Simulation summary

At the TM level, GaAlO3 (R-3) shows a volume per atom of 9 Å³/atom.
According to r²SCAN-L, AlHf4C2As (P-6m2, No. 187) has a volume per atom of 16 Å³/atom.
As measured, Y2O3 (Ia-3) has a volume of 14.81 Å³/atom (diffraction). At the SevenNet-0+D3(BJ) (machine-learned potential) level, monoclinic Y2O3 shows a volume per atom of 14 Å³/atom.
According to r2SCAN meta-GGA, TiAg3F7 (R3m, No. 160) (-1% uniaxial strain along [11-20]) has a c-axis length of 9.752 Å, a mass density of 5.776 g/cc, an average nearest-neighbor distance ⟨dNN⟩ of 2.062 Å, a shortest F nearest-neighbour distance of 1.916 Å, a distance from fluorine to the furthest atom in its first coordination sphere of 1.979 Å and a mean lateral strain ε_lat of 0.383 %.
At the GGA-PBEsol level, Ti3MoSi2 (Cmmm) shows an average DOS within approximately ±0.2 eV of the Fermi level of 0.826 states/eV per atom, a Voigt–Reuss–Hill shear modulus of 72.39 GPa, a Young's modulus E in the Hill approximation of 189.8 GPa, a ν (Hill average) of 0.311, a polycrystalline longitudinal sound velocity of 6.859 km s⁻¹ and a polycrystalline transverse sound velocity of 3.591 km s⁻¹.
According to PET-OMat-S (machine-learned potential), NbIrZn (P-62m) has a C44 of 58.65 GPa, a ν (Hill average) of 0.332, a polycrystalline longitudinal sound velocity of 4.834 km s⁻¹, a polycrystalline transverse sound velocity of 2.426 km s⁻¹ and a Debye temperature derived from elastic moduli of 324.2 K.
At the r2SCAN meta-GGA level, GaIn6As7 (R3m, No. 160) shows a unit-cell edge length a of 4.278 Å, a c-axis length of 73.40 Å, a mass density of 5.495 g/cc and an average nearest-neighbor distance ⟨dNN⟩ of 2.602 Å.
According to GW (G0W0 from r²SCAN), MgGa2SiN4 (I-42m) (at 3 GPa) has a calculated band gap Eg of 4.7 eV.
At the GLLB-SC level, ordered In2Se2.5S0.5 (Cm, No. 8) (-2.4% uniaxial strain along [010]) shows a calculated band gap Eg of 1.4 eV.
At the r2SCAN meta-GGA level, KAuF4 (I4/mcm) shows a frequency of the lowest Γ-point optical mode (negative values denote imaginary frequencies) of 54.69 cm^-1.
According to MACE-MPA-0 (machine-learned potential), SrInB2O6 (R-3) has a frequency of the lowest Γ-point optical mode (negative values denote imaginary frequencies) of 91.72 cm^-1.
At the r²SCAN+D3(BJ) level, CuC2N2O2 (P-1, No. 2) (remark: not the ground state) shows a mass density of 2.812 g/cc, an average nearest-neighbor distance ⟨dNN⟩ of 1.285 Å, a unit-cell edge length a of 3.526 Å, a lattice parameter b of 5.068 Å, a c-axis length of 5.515 Å and an average first-shell bond length around the O site of 1.219 Å.
At the PBEsol+DMFT level, HfTiCN (Pmm2, No. 25) (remark: doubtful: differences from other cells or methods may come from unequal k-meshes, smearings or other settings) shows a quasiparticle mass enhancement 1/Z of 1.118.
According to GGA-PBEsol, rock-salt InSe (+0.75% biaxial strain in the (001) plane) (remark: doubtful: the k-mesh, or the interpolation on it, may be too coarse) has an elastic strain energy of 0.953 meV per atom and an average in-plane normal stress (+ tensile, − compressive) of 0.748 GPa.
According to MACE-MPA-0 (machine-learned potential), ZnNiRuY2 (Imm2, No. 44) has a Voigt–Reuss–Hill shear modulus of 35.23 GPa, a Young's modulus E in the Hill approximation of 92.92 GPa, a ν (Hill average) of 0.319, a polycrystalline longitudinal sound velocity of 4.404 km s⁻¹, a polycrystalline transverse sound velocity of 2.272 km s⁻¹ and a Debye temperature derived from elastic moduli of 280.9 K.
At the PET-MAD-S 1.6 (machine-learned potential) level, ordered AlP0.5Sb0.5 (Pmc2_1, No. 26) shows an E_form of -0.4 eV/atom.
According to HSE06 hybrid DFT, MnIr2 (Cmmm) (+1.2% uniaxial strain along [010]) has a volume per atom of 14 Å³/atom.
At the r2SCAN meta-GGA level, ZnCdMg2Te2Se2 (Pmm2, No. 25) shows a calculated band gap Eg of 1.8 eV.
At the HSE06 hybrid DFT level, Ga4AlBN6 (R3) (at 4 GPa) shows a unit-cell edge length a of 5.282 Å, a c-axis length of 14.84 Å, a mass density of 5.569 g/cc, an average nearest-neighbor distance ⟨dNN⟩ of 1.768 Å, a shortest Ga nearest-neighbour distance of 1.867 Å and a distance from gallium to the furthest atom in its first coordination sphere of 1.973 Å.
At the HSE12 level, Zn2AgTa (P4mm, No. 99) (on the lattice of TaCuZn2) shows a calculated band gap Eg of 0.0 eV.
At the rSCAN level, HfCd2O4 (C2/m, No. 12) shows an average electron effective mass of 0.31 m₀.
At the PET-OMat-S (machine-learned potential) level, Al2CuAsSe2 (I-4m2, No. 119) shows a Voigt–Reuss–Hill shear modulus of 31.86 GPa, a Young's modulus E in the Hill approximation of 82.17 GPa, a C11 of 116.6 GPa, a C12 of 29.57 GPa, a C13 of 50.59 GPa and a C33 of 91.38 GPa.
According to HSE06 hybrid DFT, InSrK2 (P4/mmm, No. 123) has a bulk modulus K of 8 GPa.
According to HSE12+SOC, Zn2Cd3Se2Te3 (Imm2, No. 44) has an average electron effective mass of 0.11 m₀.
At the HSE06 hybrid DFT level, Zn3Mg2S4Se (R3m, No. 160) (remark: without LO-TO splitting) shows a highest optical phonon frequency at Γ of 398 cm^-1.
According to optB88-vdW, Ga2Zn2Al2Sr (R-3m, No. 166) has a calculated band gap Eg of 0.0 eV.
According to PET-MAD-S 1.6 (machine-learned potential), Zr2N2O (I4/mmm, No. 139) has a volume per atom of 18 Å³/atom.
At the HSE12s+SOC level, ordered HgTe0.5Se0.5 (Pmn2_1, No. 31) (remark: doubtful: it includes the strain energy of another functional's geometry) shows a mixing enthalpy with respect to Pnma HgSe and Pnma HgTe of 11.10 meV per atom.
At the r²SCAN+D3(BJ) level, GaIn2Sb3 (Imm2, No. 44) (remark: doubtful: it includes the strain energy of another functional's geometry) shows an E_form of -0.2 eV/atom.
According to r²SCAN+SOC, Ta4W (R-3m) (-3% uniaxial strain along [11-20]) (remark: doubtful) has an elastic strain energy of 9.497 meV per atom.
According to AM05, MoTi2Hf (Immm, No. 71) has an average DOS within approximately ±0.2 eV of the Fermi level of 1.161 states/eV per atom and a mean carrier speed at the Fermi energy of 2.900 10⁵ m/s.
At the DFT-LDA level, WZr5 (C2/m, No. 12) shows a volume per atom of 20 Å³/atom.